1. orthorhombic YTiO₃: r²SCAN+U formation energy from the elements -3.60 eV/atom
2. Cu3Au-type PdAu₃: BEEF-vdW cell volume per atom 17.9 Å^3/atom
3. K2Ca(CO3)2 (R-3m): vdW-DF2, Reuss's bound, as under hydrostatic pressure bulk modulus B0 46 GPa; vs experimental value: bulk modulus 46.9 GPa (single crystal, 295 K, single-crystal and powder synchrotron XRD in a diamond anvil cell)
4. Pb3BiV3O12 (Cc): optB88-vdW cell length a 10.820 Å, length of lattice vector b 15.294 Å, c 9.366 Å, beta 125.28 deg
5. delafossite copper indium oxide (R-3m): r²SCAN+D4 (remark: without LO-TO splitting) ω_max(Γ) 678 1/cm; vs experimental value: highest zone-centre phonon 678 cm⁻¹ (3-layer polytype, powder, Raman)
6. spinel MnCr2S4 (Fd-3m): SCAN magnetic moment 0.14 Bohr magnetons per atom; vs experimental value: net moment 0.176 μB/atom (roughly, in a non-collinear structure of the Yafet–Kittel type, at 1.8 K, by SQUID magnetometry, on a single crystal)
7. orthorhombic barium bromide: DFT (PBE) computed bandgap 4.42 eV
8. TiAu₂ (I4/mmm): vdW-DF-cx cell volume per atom 16.5 Å^3/atom; vs experimental value: volume 16.74 Å³/atom (diffraction)
9. Mn₃Sn (P6₃/mmc): DFT (r2SCAN) G_iso 42.6 GPa, isotropic Young's modulus 106 GPa, ν (polycrystalline) 0.243, C11 118 GPa, C12 36.5 GPa, C13 41.1 GPa; vs experimental value: C13 18.1 GPa (hexagonal kagome, antiferromagnetic, single crystal, 300 K, resonant ultrasound spectroscopy)
10. LiNO₃ (lithium nitrate) (R-3c): hybrid DFT (HSE06) cell length a 4.697 Å, c 15.270 Å; vs experimental value: a = 4.692, c = 15.215 Å (single crystal, single-crystal X-ray diffraction)
11. chalcopyrite AgFeSe₂ (I-42d): vdW-DF-cx spin magnetic moment μS on the iron atom 3.00 Bohr magnetons
12. cubic Laves phase lanthanum dialuminide (Fd-3m): vdW-DF-cx C33 147 GPa, C44 42.5 GPa, C66 42.5 GPa
13. Ga₂SnGeS₆ (Fdd2): rVV10 formation energy from the elements -0.53 eV/atom
14. Fe2Mo3O8 (P63mc), on the r2SCAN+U structure: r²SCANh computed minimum vertical gap between the valence and conduction bands 1.31 eV; vs experimental value: band gap 1.08 eV (300 K, ellipsometry)
15. full-Heusler Ru₂VSi: vdW-DF-cx spin magnetic moment μS on the vanadium atom 0.77 Bohr magnetons
16. Ca(OH)₂ (hydrated lime) (P-3m1): vdW-DF-cx (remark: without LO-TO splitting) ω_max(Γ) 3628 1/cm; vs experimental value: highest zone-centre phonon 3637 cm⁻¹ (portlandite, powder, FTIR)
17. MgO (magnesia), r2SCAN-optimized structure: QSGW computed minimum vertical gap between the valence and conduction bands 9.64 eV; vs experimental value: band gap 7.8 eV
18. CsSCN (Pnma): optB88-vdW cell length a 7.939 Å, length of lattice vector b 6.207 Å, c 8.339 Å; vs experimental value: a = 7.978, b = 6.332, c = 8.332 Å (diffraction, on the paper's own axes)
19. Cs2PdSe8 (I41/acd): vdW-DF2 formation energy from the elements -0.52 eV/atom
20. cubic cerium(IV) oxide: LAK (remark: without LO-TO splitting) ω_max(Γ) 420 1/cm; vs experimental value: highest zone-centre phonon 464 cm⁻¹ (cubic fluorite, ceramic, 300 K, Raman scattering)
21. wurtzite zinc(II) sulfide: r²SCANh bulk modulus B0 79 GPa; vs experimental value: bulk modulus 76 GPa (single crystal)
22. rock-salt CrN (Fm-3m): RPBE (remark: in the listed cell's axes, as a mean over any domains of the calculated Pmmn structure) C11 498 GPa, C12 100 GPa, C13 100 GPa, C33 498 GPa, C44 126 GPa, C66 126 GPa; vs experimental value: CrN (Fm-3m): C11 540 GPa (film, X-ray diffraction strain analysis of a polycrystalline coating)
23. Zn₂P₂S₆ (zinc phosphorus trisulfide) (C2/m): r²SCANh formation energy from the elements -0.55 eV/atom
24. orthorhombic SiP (Cmc21): DFT (r2SCAN) cell volume per atom 21.8 Å^3/atom; vs experimental value: volume 20.64 Å³/atom (293 K, diffraction)
25. ErVO₄ (erbium orthovanadate) (I4₁/amd): HSEsol C33 358 GPa, C44 53.2 GPa, C66 20.9 GPa; vs experimental value: C33 313 GPa (Brillouin scattering), C44 50.1 GPa (Brillouin scattering), C66 17.7 GPa (Brillouin scattering)
26. anti-La2O3-type Mg₃Sb₂, structure relaxed with r2SCAN+rVV10: r²SCAN+rVV10 with independent particles and HSE06's gap, where absorption reaches 1 per μm (remark: by direct transitions alone, 1.30 eV above the indirect gap) computed optical bandgap (Eg^opt) 1.93 eV; vs experimental value: band gap 0.8 eV
27. Ba₃Er₂P₄S₁₆ (Pbcn): AM05 cell length a 19.112 Å, length of lattice vector b 10.280 Å, c 12.568 Å; vs experimental value: a = 19.078, b = 10.241, c = 12.568 Å (293 K, diffraction, on the paper's own axes)
28. PrRu4P12 (Im-3): LAK formation energy from the elements -0.65 eV/atom
29. claudetite (diarsenic trioxide) (P2₁/c): MACE-MPA-0 (a learned potential that was trained on PBE), at its own relaxed structure and not DFT's cell volume per atom 18.5 Å^3/atom; vs experimental value: volume 15.30 Å³/atom (diffraction)
30. cubic perovskite rubidium manganese trifluoride: BLYP cell length a 4.340 Å; vs experimental value: a = 4.25 Å (cubic, X-ray diffraction)
31. tetragonal strontium dicarbide: DFT (PBE) cell length a 4.123 Å, c 6.806 Å; vs experimental value: a = 4.11, c = 6.68 Å (tetragonal)
32. beryllonite (sodium beryllium phosphate), structure relaxed with r2SCAN+rVV10: DFT (r2SCAN) high-frequency relative permittivity 2.45